1. CrCl3 [R-3c], at the lattice parameters of MoCl3: mTASK calculated VBM–CBM gap 1.85 eV; vs lab value: unstrained CrCl3 (monoclinic layered, C2/m): optical gap = 3.1 eV (optical transmission)